First-principles data

trigonal In2GaNSb2(11-20) slab (P3m1), thickness t = 10.3 Å; MS1 (remark: doubtful: it includes the strain energy of another functional's geometry); surface energy: 0.15 J/m2
CoAl11 (P-3m1), neutral Al vacancy (site 4 of 6), 48-atom cell; HSE06; density of states within about 0.4 eV of the Fermi level: 0.347 states/eV per atom; spin polarisation near the Fermi level: -4.94 %; largest spin moment on one atom: 1.438 μB
rhombohedral PtNi3(11-20) slab (R-3m), thickness t = 5.2 Å; HSE06 (remark: doubtful); work function: 4.28 eV
tetragonal Mg2Rh2Zn (P4/mbm); HSE06 (remark: doubtful); density of states within about 0.2 eV of the Fermi level: 0.302 states/eV per atom
open-framework Si (Si24), substitutional lead (site 3 of 3), on 1 of 60 sublattice sites; GW (G0W0@PBEsol); calculated widest gap near the Fermi level: 0.762 eV; calculated gap between filled and empty levels: 0.762 eV; vs experiment: undoped Si (Cmcm): band gap 1.29 eV (powder, optical absorption edge)
tetragonal SrCd2Ge2 (I4/mmm), aluminum-for-germanium substitution, on 1 of 10 sublattice sites; r²SCAN; substitution energy: -0.09 eV
YCuOSe (P4/nmm); PBEsol; bulk modulus: 93 GPa
tetragonal Hf2ZrIr9 (P4/mmm); PBEsol; density of states within about 0.4 eV of the Fermi level: 0.733 states/eV per atom